First-principles data

Crystal	Space group	Case	Functional	Atomic volume [Å^3/atom]	experiment
Zr2W2N3	C2/m	+1.6% uniaxial strain along [100]	HISS	12	-
Na4TeO5	I4, no. 79	ε_biax = +0.5% in the (110) plane	PET-OMAD-S (machine-learned potential)	13	unstrained Na4TeO5 (P-1): volume = 11.88 Å³/atom (diffraction)
Ga2Pu	P6/mmm, no. 191	ε_biax = +2.25% in the (11-20) plane	SevenNet-l3i5 (machine-learned potential)	21	-
YZnSn	P63/mmc	-0.5% biaxial strain in the (0001) plane	DFT (PBEsol)	22	-